DFT results

Q: What does PBE+D3(BJ) give for wurtzite ZnTe (+1.6% biaxial strain in the (0001) plane)?
A: The calculated lowest direct bandgap is 1.289 eV.
Experimentally, ZnTe (P63mc) has a band gap of 2.3 eV (nanostructure, micro-photoluminescence of single nanowires at room temperature).

Q: What does HSE06@PBE give for Ga$_2$Al$_2$GeO$_8$ (C2/m) (+1% uniaxial strain along [010], other dimensions held)?
A: The calculated lowest direct bandgap is 4.814 eV.

Task: estimate the SCAN result for Cd$_3$HgSe$_2$Te$_2$ (Pmm2) (-2% biaxial strain in the (001) plane).
Answer: calculated lowest direct bandgap 0.289 eV

Task: estimate the HSE06@PBE result for ZnSn3O4 (I4mm).
Answer: calculated lowest direct bandgap 2.607 eV

Q: What does PBE0@PBE give for Cs$_2$HfI$_6$ (Fm$\bar{3}$m) (+3% biaxial strain in the (110) plane)?
A: The calculated lowest direct bandgap is 3.967 eV.

Task: estimate the HSE06@PBE result for Zn$_8$S$_5$Se$_3$ (P3m1).
Answer: calculated lowest direct bandgap 2.635 eV

Task: estimate the HSE06@PBE result for GeSi$_2$N$_4$ (Pm) (at 5 GPa).
Answer: calculated lowest direct bandgap 5.396 eV

Task: estimate the MS2 result for InAlO3 (R32) (+2.25% uniaxial strain along [1-100], other dimensions held).
Answer: calculated lowest direct bandgap 2.866 eV

Q: What does DFT-HSE06 give for an atomically thin sheet of Cu$_2$WS$_4$ (+1% uniaxial strain in its plane, at right angles to a shortest lattice vector)?
A: The calculated lowest direct bandgap is 2.941 eV.

Task: estimate the DFT-PBEsol result for Sc$_2$In$_2$Al$_3$N$_7$ (R3m) (+3% biaxial strain in the (0001) plane).
Answer: calculated lowest direct bandgap 1.613 eV

Task: estimate the HSE06@PBE result for LaYSe$_3$ (P3m1) (on the lattice of LaYS3).
Answer: calculated lowest direct bandgap 2.136 eV

Q: What does DFT-HSE06 give for Ta$_3$VO$_{10}$ (Pm) (at 12 GPa)?
A: The calculated lowest direct bandgap is 2.959 eV.

Task: estimate the WC result for TiSi$_5$N$_8$ (F$\bar{4}$3m).
Answer: calculated lowest direct bandgap 3.174 eV

Q: What does HSE06@PBE give for K$_2$PbBr$_6$ (P4/mnc)?
A: The calculated lowest direct bandgap is 1.538 eV.

Q: What does PBE0 give for zinc-blende GaSb (+2% uniaxial strain along [111])?
A: The calculated lowest direct bandgap is 0.794 eV.
In the lab, unstrained GaSb (sphalerite, F-43m) shows a band gap of 0.7 eV.

Q: What does DFT-HSE06 give for Ba$_2$SiN$_2$Cl$_2$ (C2/m) (at 2 GPa)?
A: The calculated lowest direct bandgap is 4.348 eV.